DFT results

vdW-DF3-opt2 gives Os2KO6 in Fd-3m, cubic a lattice constant a of 10.128 Å. In experiments on it, a = 10.101 Å (cubic beta-pyrochlore, X-ray diffraction). RPBE gives cubic scandium fluoride an isotropic shear modulus of 39.1 GPa, an isotropic Young's modulus of 101 GPa, an isotropic Poisson's ratio of 0.294, an elastic constant C11 of 211 GPa, an elastic constant C12 of 17.6 GPa and an elastic constant C13 of 17.6 GPa. HLE17 gives LiGaSe2 in Pna21 (on the r2SCAN structure) a computed band gap of 2.70 eV. Experimentally, it has a band gap of 3.13 eV (295 K, optical transmittance). r2SCAN+rVV10 predicts that CsCl-type InPd has a lattice constant a of 3.252 Å. Experimentally, it has a = 3.22 Å (CsCl type). optB86b-vdW predicts that huntite-type YAB has a lattice constant a of 9.334 Å and a lattice constant c of 7.237 Å. When it is measured, a = 9.293, c = 7.245 Å (single crystal). PBE+U predicts that Fe4LaSb12 in Im-3, cubic has a volume of 25.0 Å³ per atom. revTPSS predicts that Th3P4-type zirconium(IV) nitride has a computed band gap of 0.85 eV. In the lab, it shows a band gap of 1.6 eV (cubic Th3P4 type, direct; spectroscopy combined with theory, soft X-ray spectroscopy). LDA gives NaCl-type strontium sulfide a computed least direct gap of 2.61 eV. In experiments on it, the smallest direct gap is 4.83 eV (NaCl type, single crystal, 2 K, direct gap at X point). G0W0@HSE06 gives scheelite-type PbWO4 in I41/a (on the r2SCAN structure) a computed least direct gap of 5.44 eV. Measurements on it find a band gap of 3.9 eV (scheelite). r2SCAN0 gives Cu2Sc in I4/mmm, tetragonal a volume of 14.9 Å³ per atom. HSEsol predicts that A15 AuNb3 has a lattice constant a of 5.169 Å. When it is measured, a = 5.203 Å (A15, arc-melted, annealed in vacuum 1 week at 1400 C). BEEF-vdW gives cubic Laves phase Cr2Zr an isotropic shear modulus of 55.1 GPa, an isotropic Young's modulus of 150 GPa, an isotropic Poisson's ratio of 0.360, an elastic constant C11 of 247 GPa, an elastic constant C12 of 146 GPa and an elastic constant C13 of 146 GPa. AFQMC gives tetragonal potassium borohydride (geometry optimized with r2SCAN) a cohesive energy of 3.16 eV per atom. PBEsol gives claudetite (As2O3) in P21/c a lattice constant a of 4.515 Å, a lattice constant b of 12.830 Å, a lattice constant c of 6.728 Å and a cell angle β of 126.27 degrees. In the lab, As2O3 (P21/c) shows a = 4.546, b = 13.001 Å (X-ray diffraction, on the paper's own axes). vdW-DF-cx gives 2H-tungsten diselenide in P6_3/mmc, hexagonal a formation energy of -0.56 eV per atom. As measured, it has a formation enthalpy of -185.5 kJ/mol (powder, 298.15 K, fluorine combustion calorimetry). r2SCAN+D4 predicts that AlNb2C MAX phase has a bulk modulus of 188 GPa. In experiments on AlNb2C (P63/mmc), the bulk modulus is 208 GPa (anvil cell compression).